Computed values

MACE-MPA-0 (machine-learned potential) run on Ir₃GaB (space group R3̄m, rhombohedral) finished: volume per atom = 13.9 A^3/atom
PBEsol+U run on Cd₆Si₂NF (space group Fm3̄m, cubic) finished: volume per atom = 19.1 A^3/atom
r2SCAN run on K₅CuAs₂ (space group R3̄m, rhombohedral) finished: volume per atom = 30.8 A^3/atom [measured: K5CuAs2 (P63/mmc): volume 29.38 Å³/atom (diffraction)]
PBEsol run on Ru₅Al₃ (space group Cmmm, orthorhombic) (remark: not the ground state) finished: volume per atom = 13.4 A^3/atom
HSE06+D3 run on CH₃N₃O₂S (space group P1̄, triclinic), uniaxial strain ∥ [001]: +1% finished: volume per atom = 11.4 A^3/atom [measured: unstrained CH3N3O2S (P-1): volume 11.45 Å³/atom (120 K, diffraction)]
BEEF-vdW run on HfTaAl (space group P6₃/mmc, hexagonal) finished: volume per atom = 18.4 A^3/atom
r2SCAN+D3(BJ) run on CTe₂ (space group P4₂/mnm, tetragonal) finished: volume per atom = 36.4 A^3/atom
PET-MAD-S 1.6 (machine-learned potential) run on BaBiO₃ (space group Pm3̄m, cubic) finished: volume per atom = 16.5 A^3/atom [measured: BaBiO3 (C2/m): volume 16.51 Å³/atom (diffraction)]